{"formula": "tetragonal Br1 Cl2 Cu3", "sg": "I4/mmm, No. 139", "xc": "GFN1-xTB (tight binding)", "remark": "without LO-TO splitting", "ω_max(Γ) [1/cm]": 230}
{"formula": "cubic Al4 N3 P1", "sg": "P4̄3m, No. 215", "xc": "r²SCAN", "remark": "without LO-TO splitting", "ω_max(Γ) [1/cm]": 604}
{"formula": "orthorhombic Mg1 O2 Zn1", "sg": "Pmc2₁, No. 26", "xc": "rigid-ion Morse (force field)", "remark": "without LO-TO splitting", "ω_max(Γ) [1/cm]": 641}
{"formula": "2H-WS₂", "sg": "P6₃/mmc, No. 194", "case": "ε_biax = -1.5% in the (0001) plane", "expt.": "WS2 (P63/mmc): highest zone-centre phonon = 438 cm⁻¹ (at 300 K, by infrared reflectance, on a pressed pellet)", "xc": "optB88-vdW", "remark": "without LO-TO splitting", "ω_max(Γ) [1/cm]": 432}
{"formula": "rock-salt SnTe", "case": "ε_biax = +1% in the (110) plane", "expt.": "unstrained SnTe (rock salt, Fm-3m): zone-centre TO phonon = 3.2 meV (4 K)", "xc": "GGA-PBEsol", "remark": "without LO-TO splitting", "ω_max(Γ) [1/cm]": 31}
{"formula": "trigonal S2 V1", "sg": "P3̄m1, No. 164", "expt.": "highest zone-centre phonon = 390 cm⁻¹ (powder, 5 K, far-infrared absorption in a CsI pellet)", "xc": "PBE+D3(BJ)", "remark": "without LO-TO splitting", "ω_max(Γ) [1/cm]": 447}
{"formula": "cubic Hf2 N4 Si1", "sg": "Fd3̄m, No. 227", "xc": "MACE-MPA-0 (machine-learned potential)", "remark": "without LO-TO splitting", "ω_max(Γ) [1/cm]": 790}
{"formula": "rhombohedral Be5 Hg2 S6 Te1", "sg": "R3m, No. 160", "xc": "PET-OMat-S (machine-learned potential)", "remark": "without LO-TO splitting", "ω_max(Γ) [1/cm]": 629}